Computed values

When D022 niobium trialuminide (+2% [110] uniaxial strain) is calculated with DFT (r2SCAN), the density of states N(E) averaged over approximately EF ± 0.2 eV is 0.117 states/eV per atom, the Drude plasma energy ħω_p averaged over directions is 1.534 eV, the orientationally averaged ρλ figure of merit is 79.22 10⁻¹⁶ Ω m², the strain energy is 5.961 meV/atom and the longitudinal stress in uniaxial tension (+) or compression (−) is 5.899 GPa.

We ran DFT (PBE) on Mo3Ni (space group Pm-3m) and found that its density of states N(E) averaged over approximately EF ± 0.2 eV is 0.850 states/eV per atom, its average electron speed at the Fermi level is 5.210 10⁵ m/s, its Hill shear modulus is 78.46 GPa, its polycrystalline Young's modulus (Hill) is 212.4 GPa, its elastic stiffness constant C11 is 288.6 GPa and its elastic stiffness constant C12 is 218.9 GPa.

We ran DFT (r2SCAN) on cubic lanthanum dihydride and found that its density of states N(E) averaged over approximately EF ± 0.2 eV is 0.305 states/eV per atom, its average electron speed at the Fermi level is 5.327 10⁵ m/s, its Drude plasma energy ħω_p averaged over directions is 3.974 eV and its orientationally averaged ρλ figure of merit is 17.31 10⁻¹⁶ Ω m². As measured, LaH2 (Fm-3m) has a plasma energy of 3.88 eV (film, ellipsometry).

When PbAl2C2 (space group P-3m1) is calculated with DFT (PBE), the density of states N(E) averaged over approximately EF ± 0.2 eV is 0.237 states/eV per atom.

When Zr3TiN4 (space group Pm-3m) is calculated with DFT (r2SCAN), the density of states N(E) averaged over approximately EF ± 0.2 eV is 0.392 states/eV per atom.

When Hf2Ge (space group I4/mcm) is calculated with r²SCAN+D3(BJ)-ATM, the density of states N(E) averaged over approximately EF ± 0.2 eV is 0.348 states/eV per atom, the Drude plasma energy ħω_p averaged over directions is 3.847 eV, the in-plane Drude plasma frequency is 2.946 eV, the bare c-axis plasma frequency ωp,c is 5.199 eV, the orientationally averaged ρλ figure of merit is 18.54 10⁻¹⁶ Ω m² and the basal-plane ρλ is 28.85 10⁻¹⁶ Ω m².

We ran AM05 on NbVB (space group P3m1) (constrained to the NbVC lattice) and found that its density of states N(E) averaged over approximately EF ± 0.2 eV is 0.701 states/eV per atom and its average electron speed at the Fermi level is 3.518 10⁵ m/s.

When LaZn3 (space group Pm-3m) is calculated with DFT (r2SCAN), the density of states N(E) averaged over approximately EF ± 0.2 eV is 0.930 states/eV per atom, the Drude plasma energy ħω_p averaged over directions is 4.594 eV and the orientationally averaged ρλ figure of merit is 11.44 10⁻¹⁶ Ω m².

We ran WC on Pd (palladium) (space group Fm-3m) and found that its density of states N(E) averaged over approximately EF ± 0.2 eV is 2.155 states/eV per atom, its average electron speed at the Fermi level is 2.949 10⁵ m/s, its Drude plasma energy ħω_p averaged over directions is 7.360 eV and its orientationally averaged ρλ figure of merit is 4.152 10⁻¹⁶ Ω m². In experiments on it, the plasma energy is 5.46 eV (Drude fit by eye to infrared optical constants).

We ran DFT (r2SCAN) on bcc tantalum and found that its density of states N(E) averaged over approximately EF ± 0.2 eV is 1.252 states/eV per atom, its average electron speed at the Fermi level is 6.194 10⁵ m/s, its Drude plasma energy ħω_p averaged over directions is 8.871 eV and its orientationally averaged ρλ figure of merit is 4.322 10⁻¹⁶ Ω m². In the lab, it shows a plasma energy of 6.2 eV.

When Li2AgSn (space group F-43m) is calculated with WC, the density of states N(E) averaged over approximately EF ± 0.2 eV is 0.261 states/eV per atom and the average electron speed at the Fermi level is 10.27 10⁵ m/s.

When Hf2CN (space group P-3m1) is calculated with PW91, the density of states N(E) averaged over approximately EF ± 0.2 eV is 0.287 states/eV per atom and the average electron speed at the Fermi level is 5.517 10⁵ m/s.

We ran DFT (r2SCAN) on CsCl-type ruthenium monosilicide (remark: doubtful) and found that its density of states N(E) averaged over approximately EF ± 0.2 eV is 0.105 states/eV per atom.

When YAuSn (space group P63mc) (on the lattice of YAuGe) is calculated with DFT (PBEsol), the density of states N(E) averaged over approximately EF ± 0.2 eV is 0.156 states/eV per atom, the Drude plasma energy ħω_p averaged over directions is 1.923 eV, the in-plane Drude plasma frequency is 2.095 eV, the bare c-axis plasma frequency ωp,c is 1.522 eV, the orientationally averaged ρλ figure of merit is 56.28 10⁻¹⁶ Ω m² and the basal-plane ρλ is 58.13 10⁻¹⁶ Ω m².

When Hf3MoN4 (space group P-6m2) (constrained to the Hf3ZrN4 lattice) is calculated with DFT (PBEsol), the density of states N(E) averaged over approximately EF ± 0.2 eV is 0.581 states/eV per atom.

When WRu2 (space group I4/mmm) is calculated with PW91, the density of states N(E) averaged over approximately EF ± 0.2 eV is 1.238 states/eV per atom and the average electron speed at the Fermi level is 4.235 10⁵ m/s.